{"compound": "triclinic Ti₇VC₂N₆", "space_group": "P1", "system": "neutral v_Ti (site 7 of 7), simulation box of 32 atoms", "method": "SOGGA", "density of electronic states g(E) within roughly 0.4 eV on either side of the Fermi level [states/eV per atom]": 0.377}
{"compound": "orthorhombic Ba₂ScTaO₆", "space_group": "Amm2", "system": "neutral Oᵢ, simulation box of 30 atoms", "method": "HSE12s", "remark": "doubtful: the cells may differ in a second way, such as a distortion that only some of them made, so their differences needn't come from the stated change", "calculated max. energy gap near E_F [eV]": 2.860, "calculated energy separation between the highest filled and lowest empty states [eV]": 2.860, "measured": "undoped Ba2ScTaO6 (Fm-3m): band gap 4.66 eV (powder, diffuse reflectance)"}
{"compound": "W3Mo3RuIr", "space_group": "R3", "system": "neutral Ir vacancy, 32-atom cell", "method": "PBEsol", "density of electronic states g(E) within roughly 0.4 eV on either side of the Fermi level [states/eV per atom]": 0.977}
{"compound": "trigonal YPt₂B", "space_group": "P3₂12", "system": "Al_Pt, 1 out of 18", "method": "PBEsol", "remark": "doubtful", "substitutional energy [eV]": 2.1}